Simulation summary

| Compound | Space group | Functional | Bulk modulus B_0 [GPa] | measured |
|---|---|---|---|---|
| Sc11ZrO16 | I4/mmm | r²SCAN | 197 | - |
| AgIn6Se7 | R-3 | GGA-PBEsol | 65 | - |
| NdDyBiO4Br | P4mm | r²SCAN | 59 | - |
| Li2PbSnBi4Sb2 | R3m | r2SCAN+rVV10 | 34 | - |
| FeGeS | Pmn2_1 | r²SCAN | 142 | - |
| monoclinic titanium monoxide | - | r2SCAN+U | 179 | - |
| Sc2Nb4C3N3 | P-3m1 | r²SCAN | 275 | - |
| MgCdZn2As4 | P2_1 | r²SCAN | 61 | - |
| ScRh2In | P6_3/mmc | r²SCAN | 143 | - |
| Sc2TiN2 | P-3m1 | r2SCAN+D4 | 147 | - |
| Li2Ta3S6 | P6_3/mcm | r²SCAN | 73 | - |
| double perovskite La2NiIrO6 | - | r2SCAN+U | 172 | - |
| LiAg2Sb | I4/mmm | r²SCAN | 64 | - |
| AgCuZnGaSe4 | I-4 | r2SCAN+rVV10 | 67 | - |
| Th3Sn2S3 | I4/mmm | r2SCAN+rVV10 | 97 | - |
| Ag3AsS4 | Pmn21 | r²SCAN | 47 | - |
| Na2AuP | Cmcm | r²SCAN | 36 | - |
| Al2Ti3Si2O13 | P31m | r²SCAN | 176 | - |
| Ge2TeSe | R3m | r2SCAN+rVV10 | 39 | Ge2TeSe (alloy, R3m): bulk modulus = 43 GPa (synchrotron powder XRD in a diamond anvil cell) |
| AgNi4O5 | C2/m | r²SCAN | 192 | - |
| NiBe2 | Fd-3m | r²SCAN | 171 | - |
| Ru2Os4Ir | P63/mmc | r²SCAN | 395 | - |
| Pd5AgHg2 | I4/mmm | r²SCAN | 145 | - |
| Co4Si7P | P-43m | r²SCAN | 198 | - |